Simulation summary

r2SCAN gives Cs2PdAg2 [R-3m] a mean atomic volume of 43 Å³ per atom.

r2SCAN gives ordered Mg0.4Zn0.6Se0.2S0.8 [I-4m2] (remark: without LO-TO splitting) a highest optical phonon frequency at Γ of 401 cm⁻¹.

Experimentally, CaSe (Fm-3m) has a density of 3.8 g/cm³ and a cohesive energy of 185 kcal/mol. r2SCAN+rVV10 predicts that CaSe [F-43m] has a density ρ of 2.84 g cm⁻³, an energy above the convex hull of competing phases of 349 meV per atom and a cohesive energy (E_coh) of 4.45 eV per atom.

r2SCAN+rVV10 predicts that HgMoO4 [C2/c] has an incompressibility of 82 GPa.

G0W0 with spin-orbit coupling gives BaCa2(AsO4)2 [R-3m] a computed band gap of 7.0 eV.

r2SCAN+DMFT at 600 K with no U on the anions, paramagnetic, at long wavelengths gives beta-Mn2V2O7 [C2/m] a DMFT refractive index n in the long-wavelength limit of 2.37.

r2SCAN, intrinsic part, bands filled at 300 K gives Y2Mo3Ge4 [Pnma] an unconventional spin Hall conductivity (r²SCAN, spin polarisation along the spin flow) of 72 ħ/e S/cm and a spin-Hall conductivity (SHC) at the r²SCAN level of 12 ħ/e S/cm.

r2SCAN gives the (010) face of ScSi [Pnma] an electron work function of 3.8 eV.

r2SCAN gives Pd2In3 [P-3m1] a shear modulus of 44 GPa and an E-modulus of 116 GPa.

MPB, on r2SCAN with the gap of HSE06 gives CuGaSiSe4 [I-4] a minimum pitch between two waveguides at 1550 nm of 1485 nm.

Boltzmann equation in r2SCAN, with Ba's mass set to 40 gives BaSbO2Cl [Cmcm] (temperature: 300, mass of: Ba, mass: 40.0) a relative coherence contribution to the lattice thermal conductivity at 300 K (BTE, r2SCAN, one element's mass changed) of 4.33 %, a 4-phonon to total scattering rate ratio τ_4ph⁻¹/τ_tot⁻¹ for heat-carrying modes with one element's mass rescaled (phonon BTE, r2SCAN, 300 K) of 7.2 %, a phonon mean free path at 50% cumulative lattice thermal conductivity at 300 K (BTE, r2SCAN, one element's mass changed) of 20.9 nm, a BTE-calculated LTC along the a axis at 300 K using r2SCAN with one element assigned a different mass of 3.09 W/m-K, a b-axis lattice thermal conductivity at 300 K (BTE, r2SCAN) with the atomic mass of one element changed of 1.99 W/m-K and a c-axis lattice thermal conductivity at 300 K from the Boltzmann transport equation in r2SCAN with the atomic mass of one element altered of 8.54 W/m-K.

r2SCAN+rVV10 predicts that the (001) surface of BiIn3Te2 [I4/mmm] has an electron work function of 4.3 eV.

Experiment gives La2O3 (Ia-3) a density of 5.898 g/cm³ (cubic). Experiment gives La2O3 (C-form, Ia-3) an optical gap of 5.6 eV (film, onset of strong absorption, UV absorption edge). HSE06 gives cubic La2O3 a computed minimum direct energy gap of 5.12 eV, a computed band gap with SOC of 4.93 eV, a density ρ of 5.93 g cm⁻³ and an energy above the convex hull of competing phases of -484 meV per atom.

r2SCAN gives Sr2PdGa3 [P-6m2] an incompressibility of 51 GPa.

r2SCAN predicts that the (110) surface of antiperovskite Mn3InN [Pm-3m] has a specific surface energy of 1.3 J m-2.

Experimentally, PdBi (P63/mmc) has a volume of 22.04 Å³/atom (diffraction). r2SCAN predicts that PdBi [P63/mmc] has a mean atomic volume of 23 Å³ per atom.

AMSET without the carriers' screening of phonons (r2SCAN's bands fitted to HSE06's, with spin-orbit coupling) gives Ba5(BO3)3(CN) [C2221] a polar optical phonon (POP) fraction of intrinsic hole scattering at 900 K of 98 %, an AMSET peak σS² along the most favorable axis divided by σS² along the least favorable axis at equal p-type doping and 900 K of 3.5, a p-type PF_max (AMSET, best axis, 900 K) of 0.3 μW/(cm K²), an electrical conductivity σ computed with AMSET for 10¹⁹ cm⁻³ hole doping at 900 K of 0.00 S/cm and a hole mobility at p = 10¹⁹ cm⁻³ and 900 K (AMSET) of 0.0 cm²/Vs.

Boltzmann equation in the hybrid HSE06 predicts that In2SnTe [I-42d] has an off-diagonal fraction κ_OD/κ_L at 300 K from phonon Boltzmann transport at the HSE06 level of 2.00 %, a max-to-min anisotropy ratio of the phonon thermal conductivity at 300 K from HSE06 BTE calculations of 1.10, a phonon thermal conductivity κ_ph in the direction where it is lowest, from the Boltzmann equation with HSE06 at 300 K of 3.76 W/m-K, a mode-averaged relative phonon linewidth ⟨Γ/ω⟩ (HSE06 + BTE, 300 K) of 1.80 % and a HSE06 lattice thermal conductivity κ_lat at 300 K, averaged over x, y and z of 4 W/m-K.

r2SCAN+rVV10 gives the (11-20) face of ordered Cd0.2Zn0.8S [R3m] an ionization potential of 6.3 eV.

r2SCAN+rVV10 predicts that Li3AuO3 [P42/mnm] has an enthalpy of formation of -1.5 eV per atom.

r2SCAN+U predicts that CaV4O9 [P4/n] (remark: the magnetic order is undecided) has a highest magnetic moment on any atom of 0.70 Bohr magnetons, a magnetisation μ_0M of 0.00 T and an energy gain of the FM state over the most stable alternative spin configuration of -3 meV per magnetic atom.

r2SCAN predicts that TlPr3O6 [Ia-3] has a shear modulus of 29 GPa and an E-modulus of 80 GPa.

r2SCAN+rVV10 gives CuCd2InSe4 [I-42m] a density ρ of 5.69 g cm⁻³, an energy above the convex hull of competing phases of 8 meV per atom and a cohesive energy (E_coh) of 3.15 eV per atom.

r2SCAN+rVV10 gives Ag2HgSnTe3S [Cm] an enthalpy of formation of -0.2 eV per atom.